Q: What does GGA-PBEsol give for a (11-20)-oriented surface of Al$_2$CS (space group R-3m) (film 9.6 angstroms in thickness)?
A: The electron affinity (EA) is 4.65 eV.

Task: estimate the r²SCAN result for the (311) surface of cubic SrF2 (space group Fm-3m) (10.6 Å film).
Answer: electron affinity (EA) 1.06 eV

Q: What does rev-vdW-DF2 give for a (100)-oriented surface of HgAg$_2$SiTe$_4$ (space group I-42m) (film 12.6 angstroms in thickness)?
A: The electron affinity (EA) is 4.50 eV.

Q: What does PW91 give for the (010) surface of Ta2O5 (space group Pmmn) (19.7 Å film)?
A: The electron affinity (EA) is 4.43 eV.
Experimentally, Ta2O5 (phase not stated) has an electron affinity of 3.3 eV.

Q: What does PBE+D3(BJ) give for a 2D slab of BiSb$_3$Te$_6$ (space group Cm) (thickness of 2 layers)?
A: The electron affinity (EA) is 4.30 eV.

Task: estimate the GGA-PBE result for a 2D slab of ordered Sn$_{0.5}$Ge$_{0.5}$Se$_2$.
Answer: electron affinity (EA) 5.55 eV

Task: estimate the GGA-PBE result for the (11-20) surface of wurtzite CdS (space group P63mc) (8.4 Å film).
Answer: electron affinity (EA) 4.30 eV
Experiment gives CdS (P63mc) an electron affinity of 4.5 eV (approximate value).

Task: estimate the SCAN result for a (010)-oriented surface of ordered In$_{0.8}$Ga$_{0.2}$P$_{0.8}$As$_{0.2}$ (space group Cm) (film 4.1 angstroms in thickness).
Answer: electron affinity (EA) 3.65 eV

Task: estimate the LDA result for a (11-20)-oriented surface of ordered GaP$_{0.4}$As$_{0.4}$Sb$_{0.2}$ (space group R3m) (film 8.1 angstroms in thickness).
Answer: electron affinity (EA) 4.11 eV

Task: estimate the HSE result for a (11-20)-oriented surface of Al$_2$NP (space group P3m1) (film 15.7 angstroms in thickness).
Answer: electron affinity (EA) 4.07 eV

Task: estimate the HSE06@PBE result for a (010)-oriented surface of AlBN$_2$ (space group Cm) (film 5.3 angstroms in thickness).
Answer: electron affinity (EA) 2.76 eV

Task: estimate the PBE+D3 result for a (100)-oriented surface of MgPbO$_2$ (space group P4/nmm) (film 8.0 angstroms in thickness).
Answer: electron affinity (EA) 4.00 eV

Q: What does GGA-PBEsol give for a (11-20)-oriented surface of O3-CrKS$_2$ (film 7.2 angstroms in thickness)?
A: The electron affinity (EA) is 3.20 eV.

Q: What does GGA-PBE give for a (100)-oriented surface of GeSiN$_2$O (space group P2$_1$) (film 4.8 angstroms in thickness)?
A: The electron affinity (EA) is 4.25 eV.

Q: What does PBE+D3(BJ) give for an ultrathin sheet of Bi2SSeTe (space group R3m, No. 160) (3 layers) (remark: doubtful)?
A: The electron affinity (EA) is 4.41 eV.

Task: estimate the r2SCAN+D3(BJ) result for a sheet of MoSeTe (space group P-3m1) (2 layers).
Answer: electron affinity (EA) 4.41 eV

Q: What does LDA give for a (110)-oriented surface of AlLiH$_4$ (space group P-43m) (film 11.3 angstroms in thickness)?
A: The electron affinity (EA) is 3.63 eV.

Task: estimate the GGA-PBE result for the (110) surface of alpha-SnS (space group Pnma) (9.5 Å film).
Answer: electron affinity (EA) 4.22 eV
Experimentally, SnS (Pnma) has an electron affinity of 3.65 eV (single crystal, 300 K, XPS and IPES).

Task: estimate the PBE+D3(BJ) result for a (11-20)-oriented film of Al$_2$GaSb$_3$ (approx. thickness: 9 Å, orientation: {110} (parent cubic basis), substitution: P for outermost Sb).
Answer: electron affinity (EA) 4.24 eV

Q: What does LDA give for a (110)-oriented film of InAs (thickness of about 13 Å, with substitution of the outermost As by Sb)?
A: The electron affinity (EA) is 4.43 eV.

Task: estimate the r²SCAN result for a 2D slab of AlN.
Answer: electron affinity (EA) 2.09 eV

Task: estimate the LDA result for the (11-20) surface of Cd3Zn2S3Se2 (space group R3m) (4.1 Å film).
Answer: electron affinity (EA) 3.78 eV

Q: What does PBEsol+D3 give for a (100)-oriented surface of In$_3$AsSb$_2$ (space group Imm2) (film 9.2 angstroms in thickness)?
A: The electron affinity (EA) is 3.83 eV.

Task: estimate the HSE result for the (110) surface of rock-salt CsCl (space group Fm-3m) (9.8 Å film).
Answer: electron affinity (EA) 1.04 eV

Task: estimate the HSE06@PBE result for the (11-20) surface of Mg2SSe (space group P3m1) (4.1 Å film).
Answer: electron affinity (EA) 2.96 eV

Q: What does PBE0@PBE give for a 2D slab of ordered Sn$_{0.5}$Ge$_{0.5}$S$_{0.5}$Se$_{0.5}$ (space group P2$_1$/m) (thickness of 2 layers)?
A: The electron affinity (EA) is 3.31 eV.

Q: What does MS2 give for a (100)-oriented surface of TaNaO$_3$ (space group Cmcm) (film 14.4 angstroms in thickness)?
A: The electron affinity (EA) is 3.52 eV.

Task: estimate the GGA-PBEsol result for a (11-20)-oriented surface of ordered AlP$_{0.5}$As$_{0.25}$Sb$_{0.25}$ (space group R3m) (film 10.0 angstroms in thickness).
Answer: electron affinity (EA) 4.67 eV

Q: What does LDA give for a (110)-oriented surface of cubic ZnSe (film 11.8 angstroms in thickness)?
A: The electron affinity (EA) is 4.08 eV.
In experiments on it, the electron affinity is 4.12 eV ((110) face, photoemission ionisation energy minus band gap).

Task: estimate the WC result for the (100) surface of Mg3F2Br4 (space group I4/mmm) (7.7 Å film).
Answer: electron affinity (EA) 3.07 eV

Task: estimate the GGA-PBE result for a 2D slab of ordered MoS$_{0.5}$Se$_{1.5}$ (space group P2/m) (1-layer) (remark: doubtful).
Answer: electron affinity (EA) 3.61 eV

Q: What does r²SCAN give for a (010)-oriented surface of NbAlO$_4$ (space group Pbcn) (film 11.3 angstroms in thickness)?
A: The electron affinity (EA) is 3.92 eV.